First-principles data

## O3-NaScO<sub>2</sub>
DFT-PBE results
computed smallest valence-to-conduction band gap at the same k-point: 4.720 eV

## Nb<sub>2</sub>O<sub>5</sub> [P2/m]
r2SCAN+rVV10 results
computed smallest valence-to-conduction band gap at the same k-point: 2.977 eV
lab value: Nb2O5 (orthorhombic T-phase, Pbam): band gap = 3.42 eV (powder, UV-vis spectroscopy)

## Zn<sub>2</sub>SeTe [P3m1]
DFT (LDA) results
computed smallest valence-to-conduction band gap at the same k-point: 0.434 eV
lab value: ZnSe0.5Te0.5 (alloy, F-43m): band gap = 2.12 eV

## MgZnSe2 [R3m]
WC results
computed smallest valence-to-conduction band gap at the same k-point: 1.526 eV